DFT results

1. TaPb4Se2 (P-3m1): r2SCAN+rVV10 largest principal value of the plasma frequency tensor 6.44 eV, plasma frequency anisotropy (ω_p,max − ω_p,min) 3.19 eV
2. Ir4PtBe7 (P4/mmm): r2SCAN+rVV10 net transport spin polarization along the majority-spin direction 0.0 %, v_F (rms) 8.11 10⁵ m/s, minimum plasma frequency over all directions 3.05 eV, resistivity scaling figure of merit ρ_0 × λ 10.1 10⁻¹⁶ Ω m², ρ × λ (best axis) 7.3 10⁻¹⁶ Ω m², ρλ along the worst axis 43.8 10⁻¹⁶ Ω m²
3. CuMgAuO4 (No. 74): r2SCAN mass per unit volume 6.21 g/cm^3, crystal binding energy relative to isolated atoms 3.96 eV atom⁻¹
4. LuScW2N6 (No. 7): r2SCAN E_f -1.13 eV atom⁻¹
5. Th3ZrO8 (No. 121): an independent-particle absorption spectrum (r2SCAN, shifted to HSE06's gap) E(α = 1 μm⁻¹) 6.26 eV, electronic contribution to the relative permittivity at the independent-particle level 4.23, zero-frequency birefringence at the independent-particle level 0.006, static refractive index in the independent-particle approximation 2.06, birefringence Δn at 589 nm for a photon energy below the direct gap 0.006, refractive index at 589 nm (for photon energies below the direct gap) 2.09
6. DyPd2Ga3 (P6/mmm): r2SCAN ω_log (r2SCAN) 10.1 meV, clean-limit London penetration depth (r2SCAN) 44 nm, coherence length ξ of the defect-free superconductor calculated with the r2SCAN functional 418 nm, Fermi-surface variation of the superconducting energy gap Δ calculated with r2SCAN 115 %, electron–phonon coupling constant times mean square phonon energy in r2SCAN 91 meV²
7. RbAs (No. 14): HSE06 calculated bandgap 1.30 eV
8. α-Sr2VO4: r2SCAN+U volume per atom 13.4 Å3/atom [experiment: volume = 13.22 Å³/atom (diffraction)]
9. LiMgSCl (No. 26): r2SCAN high-frequency relative permittivity 3.04, lowest zone-centre optical mode frequency 57 cm⁻¹, maximum zone-center phonon frequency with LO-TO splitting 450 cm⁻¹
10. V2MoO8 (No. 8): r2SCAN volume per atom 13.3 Å3/atom [experiment: V2MoO8 (Cmm2): volume = 13.18 Å³/atom (diffraction)]
11. ZrPd3 (No. 221): r2SCAN net magnetization 0.00 Bohr magnetons per atom
12. CsRbTe (No. 129): r2SCAN+rVV10 volume per atom 49.0 Å3/atom
13. Lu3YSn2C2 (No. 156): PBEsol, quasi-harmonic to first order average linear thermal expansion coefficient at 300 K (PBEsol) 11.3 ppm/°C, PBEsol mean coefficient of linear thermal expansion (CLTE) between 300 and 1000 K 11.8 ppm/°C, mode-averaged Grüneisen parameter at 300 K calculated with the PBEsol functional 1.62, (∂P/∂T)_V at 300 K from PBEsol 2.98 MPa/K
14. YCF2 (R-3m): HSE06 calculated bandgap 5.48 eV
15. BaMg2SnGe (No. 129), wavelength: 633, thickness: 10: r2SCAN+rVV10, from the optical spectrum Drude plasma frequency 4.16 eV
16. Zr2BBi (No. 194): PBEsol mass per unit volume 8.64 g/cm^3, density of states at the Fermi level 0.48 per eV per atom